{"compound": "CdPb3SSe2Te", "space_group": "Cm", "method": "vdW-DF3-opt1", "volume per atom [Å³ per atom]": 30}
{"compound": "Li2Se2Sr", "space_group": "P-3m1", "method": "HSE06 hybrid DFT", "computed direct gap Eg,dir [eV]": 4.084}
{"compound": "B2NP", "space_group": "Pmn21", "system": "uniaxial [010] strain of -1.5%", "method": "PBEsol+D3", "strain energy Es [meV/atom]": 3.474, "applied uniaxial stress (σ > 0 for tension) [GPa]": -8.709}
{"compound": "ordered AuSI0.75Br0.25", "space_group": "P1", "method": "optB88-vdW", "remark": "doubtful: the gap is so narrow that the bands may be inverted", "electron band mass [m_0]": 0.58}
{"compound": "Cu2HgLaSi", "space_group": "I4mm", "method": "DFT (PBEsol)", "volume per atom [Å³ per atom]": 19}
{"compound": "Mo3NbTa2", "space_group": "P4/mmm", "method": "r2SCAN meta-GGA", "volume per atom [Å³ per atom]": 17}
{"compound": "Nb5Ga", "space_group": "Cmmm", "method": "r²SCAN+SOC", "ΔEf [eV per atom]": -0.2}
{"compound": "ordered AgZnAl0.5In0.5Se3", "space_group": "P1", "method": "DFT (PBEsol)", "vt (polycrystal) [km/s]": 1.890, "Debye temperature from elastic constants [K]": 217.8}
{"compound": "C3Hf2NNb2", "space_group": "Pmmm", "method": "PET-OMat-S (machine-learned potential)", "remark": "without LO-TO splitting", "maximum zone-center phonon frequency (no LO-TO splitting) [cm⁻¹]": 665}
{"compound": "CdPb3Se2Te2", "space_group": "R-3m", "method": "BEEF-vdW", "hole effective mass mh* harmonically averaged over directions [m_0]": 0.359}
{"compound": "CdSnSrZn2", "space_group": "Imm2", "method": "DFT (PBEsol)", "volume per atom [Å³ per atom]": 23}
{"compound": "HfRu2Sc2", "space_group": "P-3m1", "method": "HSE06 hybrid DFT", "computed band gap [eV]": 0.0}
{"compound": "Cl2CsIn", "space_group": "C2/c", "system": "cell parameters taken from CsInBr2", "method": "DFT (PBEsol)", "remark": "without LO-TO splitting", "maximum zone-center phonon frequency (no LO-TO splitting) [cm⁻¹]": 153}
{"compound": "Al2NP", "space_group": "Pmc21", "method": "DFT (PBEsol)", "volume per atom [Å³ per atom]": 15}
{"compound": "In3NaP2S2", "space_group": "P-4m2", "method": "PET-OMAD-S (machine-learned potential)", "stiffness matrix element C44 [GPa]": 11.28, "Poisson's ratio from the Hill-averaged bulk and shear moduli": 0.350, "longitudinal wave speed cL in a polycrystal [km/s]": 4.113, "vt (polycrystal) [km/s]": 1.973, "Debye temperature from elastic constants [K]": 222.6}
{"compound": "boron nitride", "space_group": "Fmm2", "method": "TASK", "computed band gap [eV]": 5.0, "observed": "BN (hexagonal, P63/mmc): band gap = 6.4 eV (approximate)"}
{"compound": "N3Nb2Zr", "space_group": "R32", "method": "rev-vdW-DF2", "computed band gap [eV]": 0.0}
{"compound": "Zr5Mo", "space_group": "C2/m", "system": "+2.4% biaxial strain in the (001) plane", "method": "r2SCAN meta-GGA", "cell parameter a [Å]": 11.37, "lattice parameter b [Å]": 3.495, "c lattice constant [Å]": 7.230, "mass per unit volume [g/cm^3]": 6.830, "mean distance to the closest neighbouring atom [Å]": 2.905, "shortest Zr–neighbor distance in the first coordination shell [Å]": 2.840}
{"compound": "Ba2LaNbO6", "space_group": "C2/m", "system": "+2% uniaxial strain along [010]", "method": "r2SCAN meta-GGA", "ε(0)": 58, "observed": "unstrained Ba2LaNbO6 (C2/m): static permittivity = 45 (Hakki-Coleman resonator)"}
{"compound": "MoSi8TaW2", "space_group": "Cmmm", "method": "HSE06 hybrid DFT", "volume per atom [Å³ per atom]": 14}
{"compound": "BeS2Zn", "space_group": "I-42d", "method": "DFT (PBEsol)", "stiffness matrix element C13 [GPa]": 66.01, "stiffness matrix element C33 [GPa]": 125.2, "stiffness matrix element C44 [GPa]": 62.73, "Poisson's ratio from the Hill-averaged bulk and shear moduli": 0.268, "longitudinal wave speed cL in a polycrystal [km/s]": 6.591, "vt (polycrystal) [km/s]": 3.709}
{"compound": "Ba2LaO6Ta", "space_group": "C2/m", "system": "-1% (001) biaxial strain", "method": "DFT (PBEsol)", "ε(0)": 36, "observed": "unstrained Ba2LaO6Ta (phase not stated): static permittivity = 37.1 (ceramic, microwave frequency)"}
{"compound": "C3HfNb2", "space_group": "P-3m1", "method": "r2SCAN meta-GGA", "phonon contribution to the basal-plane electrical resistivity at 300 K [μΩ·cm]": 27.61, "phonon-limited electrical resistivity ρc at 300 K [μΩ·cm]": 30.71, "electron-phonon interaction constant lambda": 0.687, "electronic mean free path ℓ at 300 K [nm]": 4.530}
{"compound": "BeCd4S5", "space_group": "I-4", "system": "at a pressure of 1 GPa", "method": "r2SCAN meta-GGA", "lowest ω_opt(Γ) (< 0 if imaginary) [cm⁻¹]": 62.21, "average high-frequency dielectric constant": 5.456, "n∞ (orientational average)": 2.336, "double refraction (ne − no)": 0.009}
{"compound": "ordered Mg0.2Cd0.4Zn0.4Se", "space_group": "I-4m2", "method": "DFT (PBEsol)", "remark": "doubtful", "ε(0)": 10}
{"compound": "AuCu3N", "space_group": "Pm-3m", "method": "optB88-vdW", "ΔEf [eV per atom]": 0.1}
{"compound": "AlCaPt3Zn", "space_group": "P2/m", "method": "DFT (PBEsol)", "Debye temperature from elastic constants [K]": 282.3}
{"compound": "BaCaOSe", "space_group": "P63mc", "system": "cell parameters taken from BaCaOS", "method": "BEEF-vdW", "remark": "without LO-TO splitting", "maximum zone-center phonon frequency (no LO-TO splitting) [cm⁻¹]": 547}
{"compound": "AgLiPtSb", "space_group": "F-43m", "method": "DFT (PBEsol)", "volume per atom [Å³ per atom]": 17}
{"compound": "tungsten(VI) sulfide", "space_group": "P4/ncc", "method": "MS0", "ΔEf [eV per atom]": -0.2}
{"compound": "GaLiPdZr", "space_group": "F-43m", "method": "PET-OMAD-S+D3(BJ) (machine-learned potential)", "Hill-averaged shear modulus GH [GPa]": 51.74, "aggregate Young's modulus Y (VRH) [GPa]": 137.0, "stiffness matrix element C11 [GPa]": 162.6, "stiffness matrix element C12 [GPa]": 112.6, "stiffness matrix element C44 [GPa]": 83.87, "Poisson's ratio from the Hill-averaged bulk and shear moduli": 0.324}
{"compound": "Se6Ti2Zr", "space_group": "R-3", "method": "DFT (PBEsol)", "remark": "doubtful: it includes the strain energy of another functional's geometry", "ΔEf [eV per atom]": -1.2}